Simulation summary

LDA predicts that tetragonal Ca$_{2}$OTe (P4/nmm) has a softest optical mode frequency at q = 0 (negative if unstable) of 59.80 1/cm.
LDA predicts that monoclinic ZrO$_{2}$ (-3.6% [010] uniaxial strain, lateral dimensions fixed) has a computed E$_{g}$^dir of 3.974 eV. As measured, unstrained ZrO2 (monoclinic, P21/c) has a smallest direct gap of 5.3 eV (electron energy loss spectroscopy).
PBEsol predicts that rhombohedral Mg$_{3}$Nb$_{2}$O$_{8}$ (R$\bar{3}$m) (keeping the Mg$_{3}$V$_{2}$O$_{8}$ lattice) has a softest optical mode frequency at q = 0 (negative if unstable) of 129.6 1/cm, a one-third of the trace of the high-frequency dielectric tensor of 3.703, an isotropically averaged refractive index n(λ → ∞) of 1.924 and a Δn (n$_{e}$ − n$_{o}$) of 0.036.
r2SCAN+rVV10 gives Hf2IrNbO8 (Cmm2) a V/N of 11.9 Å³ per atom.
r2SCAN gives monoclinic LuWO$_{4}$ (P2/c) a density of electronic states g(E) within roughly 0.4 eV on either side of the Fermi level of 0.383 states/eV per atom.
PBEsol gives monoclinic NaCdClBr$_{2}$ (P2$_{1}$/m) a Debye characteristic temperature from elastic data of 141.6 K.
r2SCAN gives cubic Sc$_{6}$SiGeC$_{2}$ (Fm$\bar{3}$m) ((001) plane strained biaxially by +0.8%) a ρ$_{calc}$ of 3.727 g/cm³, a mean nearest-neighbour distance of 2.403 Å, a min. Si–1NN distance of 3.138 Å, a longest Si–neighbour distance in the first coordination sphere of 3.154 Å and a strain perpendicular to the (001) plane of -0.222 %.
r2SCAN gives Y2CuAgSn (Amm2) (at 2 GPa) a computed band gap E$_{g}$ of 0.00 eV.
r2SCAN gives TaAu (Cmme) (at 5 GPa) a V/N of 17.2 Å³ per atom.
revPBE0 predicts that tetragonal GeSi$_{3}$ (P$\bar{4}$m2) (P = 2 GPa) has a computed band gap E$_{g}$ of 1.56 eV.
MACE-MPA-0 (machine-learned potential) predicts that tetragonal Nb$_{3}$TaMo$_{4}$ (P4/mmm) has a V/N of 16.9 Å³ per atom.
PBEsol predicts that tetragonal HfCuGa$_{5}$ (P4/mmm) has a density of electronic states g(E) within roughly 0.2 eV on either side of the Fermi level of 0.338 states/eV per atom.